DFT results

| formula | space group | experiment | method | formation energy [eV/atom] |
|---|---|---|---|---|
| silicon monotelluride | C2/m, #12 | - | r2SCAN+rVV10 | 0.04 |
| Sc3CdO | Pm-3m | - | r²SCAN | -1.52 |
| Sc3Zr5N8 | R-3m | - | LDA | -2.22 |
| Ni2(AsO4)F | Pnnm, #58 | - | r2SCAN+U | -1.57 |
| Pt7I8Br6 | Cmce, #64 | - | r²SCAN | -0.24 |
| Rb3Cu2ZnF9 | Cmcm, #63 | - | r²SCAN | -2.51 |
| Zr2V3Ni | R-3m, #166 | - | r²SCAN | -0.12 |
| TaNi4H4 | I4/m, #87 | - | PBEsol | -0.16 |
| CaUO4 | R-3m | formation enthalpy -2002.3 kJ/mol (298.15 K, solution calorimetry) | r2SCAN+U | -3.44 |
| skutterudite Co2Ge3Te3 | R-3, #148 | - | r²SCAN | -0.15 |
| K3Na2AlGe2S8 | P1, #1 | - | r²SCAN | -1.15 |
| Bi8SiF6 | P422, #89 | - | r²SCAN | -1.53 |
| Co3Be4B2 | P-62m, #189 | - | r²SCAN | -0.19 |
| CsNaSn2Sb2 | Pm, #6 | - | r2SCAN+rVV10 | -0.27 |
| double perovskite Cs2AgGaBr6 | Fm-3m | - | r2SCAN+rVV10 | -1.31 |
| trimagnesium dinitride | R3m, #160 | Mg3N2 (Ia-3): formation enthalpy -463 kJ/mol, or -0.96 eV/atom | r²SCAN | -0.82 |
| holmium oxide chloride | P4/nmm, #129 | formation enthalpy -995.4 kJ/mol (powder, 298 K, oxide melt drop solution calorimetry) | r²SCAN | -3.45 |
| ZnInNS | Pmn21, #31 | - | r2SCAN+rVV10 | -0.52 |
| GaO(NO3) | Pca21, #29 | - | r2SCAN+rVV10 | -0.97 |
| LaNiH4 | Cmcm, #63 | - | r²SCAN | -0.55 |
| CaMnB4 | Cmmm, #65 | - | r²SCAN | -0.43 |
| Cu6Zn3As4S12 | R3, #146 | - | r2SCAN+rVV10 | -0.43 |
| CrNiAs2 | P-3m1, #164 | - | r²SCAN | -0.29 |
| AlSiC2 | P-4m2 | - | r²SCAN | 0.09 |
| RbNbS2 | P63/mmc, #194 | - | r2SCAN+rVV10 | -1.37 |
| FeRh3Ga4 | Im-3m, #229 | - | PBEsol | -0.56 |
| Li3In7 | P63mc, #186 | - | r²SCAN | -0.15 |
| Na2LiAu2Sn2 | P-4m2, #115 | - | r²SCAN | -0.34 |
| scandium monosulphide | P63/mmc, #194 | ScS (NaCl type, Fm-3m): formation enthalpy -413 kJ/mol (298 K) | r2SCAN+rVV10 | -2.10 |
| Ho2Mg3Ga6Al9 | R-3m | - | r²SCAN | -0.20 |
| Ca3HgTi4O12 | P42mc, #105 | - | r2SCANh | -3.13 |
| SrLaC4 | P2/c, #13 | - | r²SCAN | -0.19 |